Calculated properties

crystal, symmetry, system, expt., method, remark, result
Ag2Cu3InSn2, Pm, P = 1.5 GPa, -, WC, -, density of states within about 0.2 eV of the Fermi level 0.340 states/eV per atom
InGaS2, -, freestanding sheet, -, PET-OMat-S (machine-learned potential), -, lowest optical phonon at the zone centre (negative if imaginary) 45.21 cm⁻¹
CdMnSe2, R-3m, +0.75% [0001] uniaxial strain, -, DFT (PBE), -, mean transverse strain -0.243 %
MoZrTaS6, -, freestanding sheet, -, DFT (PBEsol), -, theoretical band gap 0.00 eV
InBr3, R-3, -, InBr3 (C2/m): volume 30.33 Å³/atom (diffraction), rev-vdW-DF2, -, volume 31.2 Å³ per atom
rock-salt HgSe, Fm-3m, -, HgSe (F-43m): volume 27.98 Å³/atom (diffraction), PET-OMat-S (machine-learned potential), -, volume 24.5 Å³ per atom
wurtzite CdS, P6_3mc, -2% [11-20] uniaxial strain, "unstrained CdS (wurtzite, P63mc): band gap 2.53 eV (300 K)", GLLB-SC, -, theoretical smallest direct gap 2.379 eV
Cd3CoS4, Amm2, -, -, DFT (PBE), -, net moment 0.38 μB per atom
TiTaCAl, R3m, +1.5% [11-20] uniaxial strain, -, DFT (PBE), -, volume 14.4 Å³ per atom
Ti8O13, R-3, -, -, DFT (PBE), -, energy of formation -2.95 eV per atom
rock-salt SiC, Fm-3m, +3.6% [111] uniaxial strain, -, PET-OMat-S (machine-learned potential), -, lowest optical phonon at the zone centre (negative if imaginary) 316.8 cm⁻¹
nitratine (NaNO3), -, "under biaxial strain of +1.5% in the (0001) plane, other dimensions fixed", unstrained NaNO3 (R-3c): static permittivity 5.2 (293 K), DFT (PBEsol), -, static permittivity 5.6
HfCoNi2Si4, Pm, -, -, DFT (PBE), -, volume 13.8 Å³ per atom
6H-ZnS, P6_3mc, under biaxial strain of -3% in the (0001) plane, -, PET-OMat-S (machine-learned potential), -, "energy relative to the unstrained cell 17.50 meV/atom; mean in-plane stress, positive in tension -4.782 GPa"
ScAlO3, R3m, +2% uniaxial strain along [11-20], "unstrained ScAlO3 (perovskite, Pnma): density 4.28 g/cm³", DFT (PBEsol), -, lattice constant a 3.206 Å; lattice constant c 17.35 Å; density 3.819 g/cm³; mean distance to the nearest neighbour 1.908 Å; shortest distance from Al to its first shell of neighbours 1.856 Å; longest distance from Al to its first shell of neighbours 1.895 Å
CdSnO2, P4mm, -, -, PBE+D3(BJ), -, energy of formation -1.02 eV per atom
SiGe, R3m, +1% biaxial strain in the (11-20) plane, -, DFT (PBEsol), -, lattice constant a 3.947 Å; lattice constant c 38.77 Å; density 3.866 g/cm³; mean distance to the nearest neighbour 2.399 Å; shortest distance from Ge to its first shell of neighbours 2.405 Å; longest distance from Ge to its first shell of neighbours 2.472 Å
CrHfCN, R3m, -, -, MS2, not the ground state; doubtful: it includes the strain energy of another functional's geometry, energy of formation -0.85 eV per atom
BN, P-6m2, -, BN (F-43m): volume 5.91 Å³/atom (diffraction), r2SCAN+rVV10, -, volume 8.7 Å³ per atom
Ni2AgSn, Fm-3m, +3% [111] uniaxial strain, -, MS2, -, density of states within about 0.2 eV of the Fermi level 0.530 states/eV per atom; mean Fermi velocity 6.572 10⁵ m/s
WMoN2, Pmm2, under biaxial strain of +3% in the (010) plane, -, DFT (PBE), -, lattice constant a 2.957 Å; lattice constant b 2.827 Å; lattice constant c 5.129 Å; density 11.92 g/cm³; mean distance to the nearest neighbour 2.196 Å; shortest distance from N to its first shell of neighbours 2.177 Å
HfTiN, Pmn2_1, -, -, MACE-MPA-0 (machine-learned potential), -, volume 13.9 Å³ per atom
SrAl2ZrO6, R32, -, -, rigid-ion Morse (force field), -, volume 10.4 Å³ per atom
CrPb2O5, C2/m, -, "refractive index 2.44 (phoenicochroite, at 589 nm, middle principal value)", DFT (r2SCAN), -, lowest optical phonon at the zone centre (negative if imaginary) 39.98 cm⁻¹; mean electronic relative permittivity 4.920; long-wavelength refractive index (mean over directions) 2.218
B2NP, P-6m2, -, -, rev-vdW-DF2, -, elastic constant C13 3.10 GPa; elastic constant C33 34.58 GPa; elastic constant C44 10.61 GPa
In3GaSe4, P3m1, -, -, PET-OMat-S+D3(BJ) (machine-learned potential), -, bulk modulus 28 GPa
Mo2S3Se, P3m1, +0.5% uniaxial strain along [1-100], -, PBE+D3(BJ), -, volume 17.9 Å³ per atom
Tb2VFeO6, P21/c, -, -, PBE+U, -, energy of formation -3.09 eV per atom
InScN2, P3m1, -, -, PET-OMat-S (machine-learned potential), -, elastic constant C44 57.24 GPa
PbNbCSn, P3m1, in the PbTiCSn lattice, -, DFT (PBE), doubtful, mean Fermi velocity 3.382 10⁵ m/s
GaBAsSb, R3m, -, -, DFT (PBE), -, energy of formation 0.06 eV per atom
AlB2N3, Cm, -, -, HSE06@PBE, -, theoretical band gap 4.40 eV